Simulation summary

According to GGA-PBEsol, monoclinic RbKSb2S4 [No. 5] ((001) biaxial strain, ε = -0.8%) has a lowest optical phonon at the zone centre (negative if imaginary) of 41.84 cm⁻¹. According to GGA-PBEsol, FeB2 [Pmmn] has a volume of 7.5 Å³/atom. When FeB2 (P6/mmm) is measured, the volume is 8.12 Å³/atom (diffraction). According to r2SCAN+rVV10, HfTiPd2W2 [Imm2] has a formation energy of -0.04 eV/atom. At the TM level, rhombohedral Pd2PtTe3Se3 [No. 146] shows a density of states within about 0.4 eV of the Fermi level of 0.411 states/eV per atom and an energy of mixing from PdTeSe and PtTeSe in the P3m1 structure of 2.410 meV/atom. According to HSE06+D3, tetragonal CO2 [No. 136] (P = 6 GPa) (remark: without LO-TO splitting) has a highest zone-center phonon of 2447 cm-1. Measurements on CO2 (alpha-CO2 (cubic), Pa-3) find a highest zone-centre phonon of 2344 cm⁻¹ (film, 65 K, infrared transmission spectroscopy). At the LDA level, trigonal TlSiTe3 [No. 162] shows a volume of 29.3 Å³/atom. At the AM05 level, monoclinic Zr3Ti6CN2 [No. 12] ((001) biaxial strain, ε = +2.4%) shows a volume of 15.5 Å³/atom. According to GGA-PBEsol, rhombohedral YInS2 [No. 166] has a density of 4.540 g/cm³, a mean distance to the nearest neighbour of 2.825 Å, a lattice constant a of 3.916 Å, a lattice constant c of 22.13 Å and a mean distance from the Y site to its 6 nearest neighbours of 2.722 Å. According to PET-MAD-S 1.6 (machine-learned potential), cubic Zn2Si [No. 225] ((001) biaxial strain, ε = +2%) has a lowest optical phonon at the zone centre (negative if imaginary) of 119.8 cm⁻¹. At the MS-B86bl level, Mg3Sc4Ti [P4/mmm] shows a formation energy of 0.00 eV/atom. At the r2SCAN+SOC level, tetragonal Ti8Hg [No. 139] shows a density of states within about 0.2 eV of the Fermi level of 1.218 states/eV per atom. At the GGA-PBEsol level, orthorhombic WMoIrPt [No. 47] shows a density of states within about 0.2 eV of the Fermi level of 0.604 states/eV per atom, a mean Fermi velocity of 4.863 10⁵ m/s, a shear modulus (Hill average) of 193.3 GPa, a Young's modulus (Hill average) of 487.0 GPa, a Poisson's ratio (Hill average) of 0.260 and a longitudinal speed of sound in a polycrystal of 5.640 km/s. At the PET-OMat-S (machine-learned potential) level, trigonal V3WAl2C2 [No. 156] shows a formation energy of -0.44 eV/atom. At the rVV10 level, WMo2STe4Se [Cm] shows a volume of 24.7 Å³/atom. At the PET-OMat-S (machine-learned potential) level, tetragonal Hf2FeCoAl8 [No. 139] shows a lowest optical phonon at the zone centre (negative if imaginary) of 111.7 cm⁻¹. At the r²SCAN level, cubic Mg3HgTe4 [No. 215] shows a density of 4.765 g/cm³, a mean distance to the nearest neighbour of 2.802 Å, a lattice constant a of 6.489 Å and a mean distance from the Te site to its 4 nearest neighbours of 2.810 Å.